| formula | symmetry | case | theory | remark | result | observed |
|---|---|---|---|---|---|---|
| orthorhombic Ca2Cu3 intermetallic | Cmcm | - | r²SCAN | - | ρ_calc 4.26 g cm⁻³; ΔE vs. competing phases 29 meV atom⁻¹; cohesive energy 3.25 eV per atom; total DOS at the Fermi energy 0.46 per eV per atom | - |
| cubic LuScRu2 intermetallic | Fm-3m | - | r²SCAN | - | V/N 17.2 Å^3/atom | - |
| monoclinic KAu2Cd3 intermetallic | C2/m | - | r²SCAN | - | V/N 26.2 Å^3/atom | - |
| ZnBe2S3 | Cc | - | r2SCAN+rVV10 | - | V/N 15.9 Å^3/atom | - |
| orthorhombic calcium aluminum antimonide Ca5Al2Sb6(120) surface | Pbam | - | r²SCAN | perhaps lowered by a distortion | surface formation energy 0.68 J/m2 | - |
| orthorhombic zirconium osmium silicide ZrOsSi(001) surface | Pnma | - | r²SCAN | - | surface formation energy 2.65 J/m2 | - |
| ErCoSn | Pnma | - | r²SCAN | - | average energy of a set of vacancies 1.54 eV | - |
| cubic Zr2TcCo intermetallic | Fm-3m | (110) surface plane, slab: large | RPBE | - | C adsorption energy (RPBE) 0.83 eV; O adsorption energy (RPBE) -2.07 eV; RPBE adsorption energy of C relative to that of O 2.898 eV | - |
| CdZn4S5 | P63mc | (11-20) surface | r²SCAN | - | surface formation energy 0.43 J/m2 | - |
| rhombohedral bismuth indium sulfide BiInS2 | R-3m | - | HSE06 | - | computed band gap 0.24 eV | - |
| orthorhombic Ba2Si5N8 | Pmn21 | - | r²SCAN | - | ρ_calc 4.63 g cm⁻³; ΔE vs. competing phases -18 meV atom⁻¹; cohesive energy 5.75 eV per atom | - |
| Rh2CrSn | I4/mmm | - | r²SCAN | - | site magnetic moment (max.) 3.11 Bohr magnetons; μ_0M_s 0.00 T; absolute value of the spin polarization at EF 0.00 %; ferromagnetic stabilization energy relative to the lowest competing magnetic order -123 meV per magnetic atom | - |
| cubic Zr6Pd7Ga16 intermetallic | Fm-3m | neutral point defect v_Pd, in the palladium-rich limit | r²SCAN | - | ΔEf 1.90 eV | - |
| double perovskite Sr2NiMoO6 | I4/m | - | r2SCAN+U | - | equilibrium crystal shape (ECS) elongation 1.054; Wulff shape flatness 1; area-weighted mean surface energy from the Wulff construction 1.17 J/m2; formation energy of a 5-nanometer particle -2.382 eV per atom | - |
| CdGeO3 ilmenite | R-3 | - | r²SCAN | - | computed band gap 2.26 eV | - |
| tetragonal Li4EuIn intermetallic | I4/mmm | - | r²SCAN | - | net magnetization 1.39 Bohr magnetons per atom | - |
| monoclinic titanium tin oxide Ti3SnO8 | P2 | - | HSE06 with spin-orbit coupling where it matters, at 300 K | - | HSE06 electron DOS mass 1.61 mₑ | - |
| rhombohedral molybdenum boride MoB3(11-23) surface | R-3m | - | r²SCAN | - | surface formation energy 2.76 J/m2 | - |
| Co2B | I4/mcm | (211) surface | r²SCAN | - | E_ads(O) from r2SCAN -0.589 eV | - |
| orthorhombic molybdenum chromium carbide MoCr2C(041) surface | Cmcm | non-spin-polarized | r²SCAN | - | E_vac − EF 4.28 eV | - |
| AgIn3Sb2Te2 | P-4m2 | - | HSE06+D3 | - | V/N 32.9 Å^3/atom | - |
| Ba3Y4O9 | R32 | (01-12) surface | r2SCAN+rVV10 | - | surface formation energy 1.07 J/m2 | - |
| cubic LiPt7 intermetallic | Fm-3m | - | r²SCAN | - | V/N 14.8 Å^3/atom | volume = 14.41 Å³/atom (diffraction) |
| CuAu-type AgInS2 | - | - | an optimally tuned hybrid (PBE-based) | - | SR exact-exchange weight from optimal tuning 26.5 %; mean-square spread of the Wannier orbital chosen for optimal tuning 2.05 Å² | - |